DFT-PBEsol predicts that monoclinic Ge2PdNiSi4 (space group Pm) has a theoretical energy gap of 0.00 eV.
DFT-PBEsol predicts that tetragonal Cr2FeRuN (space group P4/mmm) (+1% biaxial strain in the (110) plane) has a strain perpendicular to the (110) plane of -0.684 %.
rVV10 predicts that orthorhombic Ga2B2N3As (space group Pmm2) (at 1 GPa) has an effective mass of electrons of 0.30 m0.
HSE06@PBE gives GeBi3SbTe7 (space group P3m1) (+3% biaxial strain in the (0001) plane, other dimensions held) (remark: doubtful: the step to a band edge, which was taken from another method's bands, may not hold here) a theoretical minimum direct energy gap of 0.536 eV.
DFT-PBE predicts that monoclinic ZnSiO3 (space group C2/m) (+3% uniaxial strain along [010], other dimensions held) has a lowest optical-branch frequency at the BZ center (negative for an imaginary mode) of 58.60 cm-1.
DFT-PBE predicts that orthorhombic Na5Cl3Br2 (space group Immm) has a theoretical energy gap of 4.31 eV.
DFT-r2SCAN gives clinoenstatite (MgSiO3) (space group P21/c) (remark: doubtful) a hole effective mass mh* harmonically averaged over directions of 6.151 m0.
In experiments on HgTe (zinc blende, F-43m), the highest zone-centre phonon is 116 cm⁻¹ (film, 1.5 K, resonant Raman scattering). DFT-PBEsol gives cinnabar HgTe (remark: without LO-TO splitting) a highest phonon wavenumber at q = 0 (without LO–TO splitting) of 165 cm-1.